{"compound": "Bi₂NdLi₃", "space_group": "P3̄m1, trigonal", "method": "TASK", "net moment [μB per atom]": 0.5}
{"compound": "Bi5SbSe2Te7", "space_group": "P1", "system": "Br substituting for Se (next to 6 Bi), 1 in 4", "method": "SCAN+rVV10", "remark": "doubtful", "substitution energy [eV]": -0.2}
{"compound": "Ni₄TiP₂", "space_group": "P4₂/mnm, tetragonal", "method": "PET-OMat-S (machine-learned potential)", "elastic constant C44 [GPa]": 91.70, "Poisson's ratio (Hill average)": 0.335, "longitudinal speed of sound in a polycrystal [km/s]": 6.425, "transverse speed of sound in a polycrystal [km/s]": 3.204, "elastic Debye temperature [K]": 471.0}
{"compound": "Mo₄Sc₄B₅C", "space_group": "P1, triclinic", "method": "LDA", "remark": "doubtful: it includes the strain energy of another functional's geometry", "energy of mixing from Sc2Mo2C3 and Sc2Mo2B3 in the C2/m structure [meV/atom]": 10.15}
{"compound": "U₃Si", "space_group": "I4/mcm, tetragonal", "measured": "volume 19.77 Å³/atom (diffraction)", "method": "r2SCAN", "volume [Å³ per atom]": 19}
{"compound": "CuSiO₃", "space_group": "Pmma, orthorhombic", "method": "r²SCAN+D3(BJ)", "remark": "not the ground state", "largest spin moment on one atom [μB]": 0.722}
{"compound": "PdRb₂F₆", "space_group": "Fm3̄m, cubic", "system": "(111) slab, 9.9 Å film", "method": "r2SCAN", "calculated smallest direct gap [eV]": 2.863}
{"compound": "Sn₂AgAu", "space_group": "P2₁/m, monoclinic", "system": "(001) slab, 14.1 Å film", "method": "HSE06", "calculated band gap [eV]": 0.0}
{"compound": "full-Heusler Ga₂RhLi", "system": "Fe on the Rh site, 1 in 8", "method": "HISS", "remark": "doubtful", "net spin moment of the cell [μB]": 2.416}
{"compound": "Cs₄Cl₃Br", "space_group": "I4/mmm, tetragonal", "system": "(100) slab, 10.5 Å film", "method": "r2SCAN", "ionization potential [eV]": 5.8}
{"compound": "BaZn2Si2O7", "space_group": "Cmcm", "measured": "BaZn2Si2O7 (Cmc21): volume 13.93 Å³/atom (diffraction)", "method": "MACE-MPA-0 (machine-learned potential)", "volume [Å³ per atom]": 15}
{"compound": "MnFeCo2Ni4", "space_group": "P4mm", "system": "Au substituting for Ni (next to 4 Co, 4 Fe and 4 Ni), 1 in 16", "method": "PBEsol", "density of states within about 0.4 eV of the Fermi level [states/eV per atom]": 1.106, "spin polarisation near the Fermi level [%]": -5.15, "net spin moment of the cell [μB]": 42.36, "largest spin moment on one atom [μB]": 2.892}
{"compound": "Mg2CuInS4", "space_group": "I-42m", "method": "HSE06", "volume [Å³ per atom]": 22}
{"compound": "PtCu₃RuTa", "space_group": "R3m, rhombohedral", "method": "MACE-MPA-0 (machine-learned potential)", "remark": "doubtful: the cell and its end members may not have kept one structure", "energy of mixing from TaRuCu4 and TaRuPt4 in the F-43m structure [meV/atom]": -55.85}
{"compound": "PtIr₂", "system": "(010)-oriented film, about 12 Å thick", "method": "vdW-DF-cx", "calculated band gap [eV]": 0.0}
{"compound": "ZnZrY", "space_group": "Cmcm, orthorhombic", "system": "Hf on the Zr site, 1 in 12", "method": "r²SCAN+SOC", "substitution energy [eV]": 0.1}
{"compound": "AgBa₂", "space_group": "P3̄m1, trigonal", "method": "PBEsol", "volume [Å³ per atom]": 49}
{"compound": "Mg2ScZn", "space_group": "I4/mmm", "system": "(100) surface, 6.8 Å film", "method": "r2SCAN", "mean distance to the nearest neighbour [Å]": 2.859, "distance between the film's outermost nuclei [Å]": 4.681, "shortest distance between two atoms [Å]": 2.734}
{"compound": "ZnBe₂Se₃", "space_group": "Cc, monoclinic", "system": "Sb on the Se site (site 1 of 3), 1 in 18", "method": "WC", "net spin moment of the cell [μB]": 1, "largest spin moment on one atom [μB]": 0.202}
{"compound": "Mo₂WV₂", "space_group": "R3̄m, rhombohedral", "system": "(0001) slab, 8.9 Å film", "method": "MS-B86bl", "work function [eV]": 3.9}
{"compound": "Ti₂NbSi₃C₆", "space_group": "P3m1, trigonal", "system": "neutral vacant Si site (site 2 of 3), 48-atom cell", "method": "PBEsol", "density of states within about 0.4 eV of the Fermi level [states/eV per atom]": 0.171}
{"compound": "Ir2Si", "space_group": "Fm-3m", "system": "(311) surface, 11.8 Å film", "method": "WC", "remark": "doubtful: it includes the strain energy of another functional's geometry", "surface energy [J/m²]": 2.6}
{"compound": "famatinite-type Ga₃InN₄", "system": "(100) slab, 6.9 Å film", "method": "HSE06", "electron affinity [eV]": 4.5}
{"compound": "Ga₂Ag₂SSe₃", "space_group": "C2, monoclinic", "method": "r2SCAN", "calculated band gap [eV]": 1.0}